Task: estimate the MS2 result for the (100) facet of FeTeSe in Pmn2$_{1}$ (d$_{slab}$ = 9.4 Å) (remark: doubtful).
Answer: calculated minimum direct band gap 0.270 eV

Q: What does PBE give for a neutral H interstitial in TaNb2C3 in P2/m (24-atom cell, from the pure elements) (remark: doubtful: it includes the strain energy of another functional's geometry)?
A: The defect formation energy is 1.79 eV.

Task: estimate the r2SCAN+rVV10 result for rock-salt PbTe.
Answer: atomic volume 34.3 A^3/atom
Experiment gives PbTe (Fm-3m) a volume of 33.61 Å³/atom (298 K, diffraction).

Q: What does PBE give for the (110) surface of Nb in Im-3m (7.0 Å film)?
A: The E$_{surf}$ is 2.09 J m-2.
As measured, Nb (Im-3m) has a mean surface energy of 2.1 J/m² (high temperature, printed temperature unit doubtful).

Q: What does rSCAN give for Ag replacing Mo in NbWMo in P3m1 (Ag doping level: 25%)?
A: The density of electronic states g(E) within roughly 0.4 eV on either side of the Fermi level is 0.688 states/eV per atom.

Task: estimate the r2SCAN result for the (110) facet of Ta$_{3}$Mo$_{3}$N$_{4}$ in P4mm (d$_{slab}$ = 4.3 Å).
Answer: density of electronic states g(E) within roughly 0.2 eV on either side of the Fermi level 0.867 states/eV per atom

Q: What does HSE06@PBE give for LiHF$_{2}$ in R$\bar{3}$m?
A: The calculated E$_{g}$ is 10.53 eV.

Task: estimate the MACE-MPA-0+D3(BJ) (machine-learned potential) result for a neutral O monovacancy (4-fold site) in cubic In$_{2}$Ge$_{2}$O$_{7}$ (44-atom supercell, elemental reference states).
Answer: defect formation energy 4.82 eV

Q: What does RPBE give for TiSi$_{2}$O$_{6}$ in C222?
A: The calculated widest band gap in the vicinity of the Fermi level is 4.390 eV and the calculated gap between the highest occupied and lowest unoccupied levels is 4.390 eV.

Q: What does PBE give for the (010) facet of CoCuAl$_{2}$ in Pmc2$_{1}$ (d$_{slab}$ = 15.3 Å)?
A: The calculated E$_{g}$ is 0.00 eV.

Q: What does PBE give for BiSc2SbSe2Te4 in Pm (remark: doubtful)?
A: The orientationally averaged effective hole mass (harmonic average) is 0.300 m₀.

Task: estimate the HSE06 result for the (010) facet of Ga$_{3}$P$_{2}$Sb in Imm2 (d$_{slab}$ = 18.2 Å).
Answer: IP 4.93 eV

Q: What does PBE+D3(BJ) give for W$_{3}$MoSTe$_{7}$ in Pm?
A: The a is 6.170 Å, the cell length b is 3.432 Å, the c-axis lattice parameter is 13.37 Å, the density ρ is 9.233 g/cm³, the mean nearest-neighbour (NN) spacing is 2.677 Å and the ∠(a, c) of the conventional cell is 92.25 °.

Q: What does HSE06 give for the (10$\bar{1}$1) facet of ScInO$_{3}$ in R$\bar{3}$ (d$_{slab}$ = 13.2 Å)?
A: The CBM depth below vacuum is 3.05 eV.

Task: estimate the r2SCAN+D3(BJ) result for Hf$_{3}$Zr$_{2}$S$_{9}$Se in Cm.
Answer: atomic volume 22.8 A^3/atom

Task: estimate the SevenNet-0 (machine-learned potential) result for CsKPbO$_{3}$ in P2$_{1}$/m.
Answer: ΔE$_{f}$ -1.28 eV atom⁻¹